Computed values

CuYOSe (P4/nmm, No. 129), P = 5 GPa | GGA-PBEsol (remark: without LO-TO splitting) | highest zone-center phonon frequency 545 cm⁻¹
CrP2 (P6_3/mmc, No. 194) | optB88-vdW+U | elastic constant C33 424.8 GPa | elastic constant C44 88.13 GPa | Poisson's ratio (Hill average) 0.331 | longitudinal speed of sound in a polycrystal 6.806 km/s | transverse speed of sound in a polycrystal 3.421 km/s | elastic Debye temperature 465.3 K
fluorite-type Al2Au | rMS-RPBEl | density of states within about 0.4 eV of the Fermi level 0.332 states/eV per atom
hexagonal perovskite NiBaO3, (10-10) plane strained biaxially by -0.75% | GGA-PBEsol | volume 12.8 Å³ per atom [measured: unstrained NiBaO3 (P63/mmc): volume 13.20 Å³/atom (diffraction)]
SnAu2Sr (R-3m, No. 166) | SevenNet-0 (machine-learned potential) | shear modulus (Hill average) 14.63 GPa | Young's modulus (Hill average) 40.25 GPa | elastic constant C11 91.10 GPa | elastic constant C12 55.07 GPa | elastic constant C13 43.57 GPa | elastic constant C33 52.08 GPa
MoTiSiC3 (P3m1, No. 156) | r²SCAN | density of states within about 0.4 eV of the Fermi level 0.203 states/eV per atom
InPd3 (R-3m, No. 166) | HSE12 | volume 16.0 Å³ per atom
CuNiAs (P4/nmm, No. 129) | HSE06 | calculated band gap 0.00 eV
Pb3SnSeTe3 (P4/mmm), +1% biaxial strain in the (001) plane | GFN1-xTB (tight binding) | lowest optical phonon at the zone centre (negative if imaginary) -88.27 cm⁻¹
RbCsH2S2 (Pm, No. 6), (100) plane strained biaxially by +0.75% | r²SCAN | calculated smallest direct gap 3.585 eV
Zn3CaS4 (Amm2, No. 38) | r2SCAN+D3(BJ) (remark: doubtful) | hole mass (harmonic mean over directions) 0.623 m_e
CaSe3 (Pc, No. 7) | r²SCAN | transverse speed of sound in a polycrystal 1.962 km/s | elastic Debye temperature 219.6 K
ordered Mg0.8Zn0.2Se (R3m, No. 160) | GGA-PBEsol | elastic constant C13 34.28 GPa | elastic constant C33 85.15 GPa | elastic constant C44 13.68 GPa | Poisson's ratio (Hill average) 0.352 | longitudinal speed of sound in a polycrystal 4.468 km/s | transverse speed of sound in a polycrystal 2.136 km/s
LaSi3Ge2 (Imm2, No. 44) | GGA-PBEsol | density of states within about 0.4 eV of the Fermi level 0.452 states/eV per atom | shear modulus (Hill average) 44.56 GPa | Young's modulus (Hill average) 113.7 GPa | highest zone-centre vibration of the computed cell 319.1 cm⁻¹ | energy of mixing from LaGe5 and LaSi5 in the Immm structure 30.95 meV/atom | Poisson's ratio (Hill average) 0.276
PbV5 (Cmmm, No. 65) | r2SCAN+SOC | density of states within about 0.2 eV of the Fermi level 0.862 states/eV per atom
AlIrFeTa (F-43m, No. 216) | GGA-PBEsol (remark: without LO-TO splitting) | highest zone-center phonon frequency 305 cm⁻¹